According to r²SCAN, CrFeNi2 (P-1) has a density of 8.08 g/cm^3, an E_compound − E_competing phases of 65 meV per atom, a cohesive energy of the solid of 4.39 eV per atom and a N(EF) of 0.64 per eV per atom.
According to r²SCAN, Ti9In3O2(201) (C2/m) has a surface energy of 1.68 J/m^2.
According to r²SCAN+U, KU2O6 (P4mm) has a density of 6.69 g/cm^3.
According to PBEsol, BeWO3 (P2_1/c) (partner: Ru(0001), face: (0 0 1)) has a PBEsol work of adhesion Wad of the interface with Ru(0001) of 1.27 J/m^2, a PBEsol-calculated adhesion-to-cohesion ratio for contact with ruthenium (0001) of 0.21 and a PBEsol interfacial energy with Ru(0001) of 2.27 J/m^2.
According to r²SCAN, the (100) surface of anatase-type ZrO2 (I41/amd) has a surface energy of 1.07 J/m^2. In experiments on ZrO2 (phase not stated), the mean surface energy is 0.6 J/m².
According to r²SCAN, Ag2AlF6 (Pnnn) has a calculated minimum vertical gap between the valence and conduction bands of 0.05 eV.
According to r²SCAN, Ca2Y2MnFeZr2O12(20-1) (Cc) has a surface energy of 1.26 J/m^2.
According to r²SCAN+rVV10, Fe2SeS2 (C2/c) has a calculated band gap Eg of 0.00 eV.
At the r²SCAN level, Mg3Rh2H12 (Pn-3) shows a formation energy of -0.32 eV per atom.
According to r²SCAN+rVV10, NaMgAlIrO6 (P312) (remark: with spin-orbit coupling) has an E_compound − E_competing phases of 141 meV per atom.
According to r²SCAN, Th4NiBC2 (Amm2) has a density of 10.79 g/cm^3, an E_compound − E_competing phases of 78 meV per atom, a cohesive energy of the solid of 6.59 eV per atom and a N(EF) of 0.70 per eV per atom.
According to r²SCAN, Heusler Co2TiSn(331) has a surface energy of 2.25 J/m^2.
According to r²SCAN+rVV10, CuZnIn (Imma) has a mean atomic volume of 15.8 Å^3/atom.
According to r²SCAN, ZrN (P6_3/mmc) has a modulus of rigidity (G) of 152.2 GPa and an elastic modulus of 382 GPa. As measured, ZrN (Fm-3m) has a shear modulus of 160 GPa. As measured, ZrN (fcc, Fm-3m) has a Young's modulus of 510 GPa.
According to HSE06, LiMgVO4 (Cmcm) has a calculated minimum vertical gap between the valence and conduction bands of 5.21 eV. When LiMgVO4 (Cmcm) is measured, the band gap is 3.43 eV (powder, UV-Vis diffuse reflectance).
According to r²SCAN, Ta2WNi9(001) (I4/mmm) (spin-unpolarized) has a surface energy of 2.79 J/m^2.
At the r²SCAN level, the (10-11) face of Li3WO4(OH) (P6_3mc) shows a surface energy of 0.40 J/m^2.
According to r²SCAN+rVV10, MgPdBi2 (Pmn2_1) has a formation energy of -0.34 eV per atom.
At the r²SCAN level, Sc4Mg3Ag3 (P4/nmm) shows a formation energy of -0.17 eV per atom.
According to r²SCAN, RbBaHgSb (F-43m) has a magnetic moment per atom of 0.00 μ_B/atom.
At the r²SCAN+rVV10 level, MoMn3AlAs4 (Pm) shows a mean atomic volume of 18.0 Å^3/atom.
At the r²SCAN level, CoZn (P4/nmm) shows a formation energy of 0.00 eV per atom.
At the r²SCAN level, Li3ScNi2 (P3m1) shows a magnetic moment per atom of 0.00 μ_B/atom.
According to r²SCAN+U, Co3Au2O6 (P-3m1) has a calculated band gap Eg of 0.00 eV.